{"formula": "SiSn", "sg": "P63mc", "xc": "PBEsol", "aggregate shear-wave velocity VS [km/s]": 2.884, "θD^el [K]": 317.9}
{"formula": "SnPt2S6", "case": "free-standing 2D crystal", "xc": "HSE06@PBE", "ionization energy [eV]": 7.06}
{"formula": "InAlGa2As2Sb2", "sg": "Pm", "xc": "PBEsol", "unit cell dimension a [Å]": 6.948, "b lattice parameter [Å]": 4.238, "lattice parameter c [Å]": 7.333, "theoretical density [g/cm^3]": 5.188, "average nearest-neighbour interatomic distance [Å]": 2.530, "lattice angle β of the conventional cell [°]": 90.03}
{"formula": "gamma-Si3N4", "sg": "Fd-3m", "xc": "CHGNet 0.3.0 (machine-learned potential)", "G_Hill [GPa]": 143.3, "VRH Young's modulus [GPa]": 359.7, "E − E(P63/m) [meV/atom]": 152.1, "Poisson's ratio (Voigt–Reuss–Hill average)": 0.255, "Vickers hardness (empirical model) [GPa]": 21.64, "longitudinal sound speed in the polycrystalline material [km/s]": 10.50, "measured": "shear modulus = 247.5 GPa (cubic spinel (gamma), ceramic, Brillouin scattering), Young's modulus = 583.8 GPa (cubic spinel (gamma), ceramic, Brillouin scattering), Poisson's ratio = 0.28 (γ, 298 K), Vickers hardness = 35 GPa, longitudinal speed of sound = 12.55 km/s (cubic spinel (gamma), ceramic, Brillouin scattering)"}
{"formula": "Ta3VC4", "sg": "C2/m, #12", "case": "C2/m ordering", "xc": "RPBE", "remark": "doubtful: it includes the strain energy of another functional's geometry", "relative energy vs. P21/m ordering [meV/atom]": -3.752}
{"formula": "HfPt2S6", "sg": "C2/m", "xc": "PBE", "calculated Eg [eV]": 0.77}
{"formula": "RuCo", "sg": "Cmmm", "xc": "PBE", "D(E) averaged from about 0.2 eV below to about 0.2 eV above EF [states/eV per atom]": 1.542, "average Fermi velocity [10⁵ m/s]": 3.383, "DOS spin polarization near EF [%]": -17.09, "highest spin moment of any atom [μ_B]": 1.754}
{"formula": "HfTaB2", "sg": "P4/mmm, #123", "case": "in the unit cell of HfTaC2", "xc": "PBEsol", "D(E) averaged from about 0.2 eV below to about 0.2 eV above EF [states/eV per atom]": 0.281, "average Fermi velocity [10⁵ m/s]": 8.343, "G_Hill [GPa]": 170.7, "VRH Young's modulus [GPa]": 435.0, "elastic tensor component C11 [GPa]": 528.6, "elastic tensor component C12 [GPa]": 308.9}
{"formula": "SnPbSi6", "sg": "R3m", "case": "on the lattice of SnGeSi6", "xc": "PET-OMat-S (machine-learned potential)", "remark": "without LO-TO splitting", "highest optical phonon frequency at Γ [cm-1]": 484}
{"formula": "Sr2BiTaO6", "sg": "R-3, #148", "xc": "r²SCAN", "remark": "doubtful: it includes the strain energy of another functional's geometry", "formation energy [eV per atom]": -2.74}
{"formula": "CsCd4P3", "sg": "R-3m", "xc": "PBEsol", "theoretical density [g/cm^3]": 5.546, "average nearest-neighbour interatomic distance [Å]": 2.708, "unit cell dimension a [Å]": 4.345, "lattice parameter c [Å]": 37.12, "average of the 12 shortest interatomic distances from the Cs site [Å]": 3.763}
{"formula": "ZrNb2MoN4", "sg": "Cm", "xc": "MACE-MPA-0 (machine-learned potential)", "V/N [A^3/atom]": 11.1}
{"formula": "YSc2N3", "sg": "I4/mmm, #139", "xc": "PW91", "elastic tensor component C44 [GPa]": 144.3, "Poisson's ratio (Voigt–Reuss–Hill average)": 0.194, "longitudinal sound speed in the polycrystalline material [km/s]": 8.568, "aggregate shear-wave velocity VS [km/s]": 5.282, "θD^el [K]": 743.3}
{"formula": "Sc5InAlN7", "sg": "Cm", "xc": "PET-OMat-S (machine-learned potential)", "G_Hill [GPa]": 127.7, "VRH Young's modulus [GPa]": 313.0, "Poisson's ratio (Voigt–Reuss–Hill average)": 0.226, "longitudinal sound speed in the polycrystalline material [km/s]": 8.612, "aggregate shear-wave velocity VS [km/s]": 5.125, "θD^el [K]": 751.9}
{"formula": "MoSSe", "sg": "P-6m2, #187", "case": "biaxially strained by +1% in the (0001) plane", "xc": "GW (G0W0@PBE)", "calculated Eg [eV]": 0.90, "measured": "MoSSe (P3m1): optical gap = 1.78 eV (film, 1 layer, 0 K, photoluminescence of the neutral exciton)"}
{"formula": "AsAlO3", "sg": "R3m", "case": "at 1.5 GPa", "xc": "r²SCAN", "conduction-band effective mass [mₑ]": 0.70}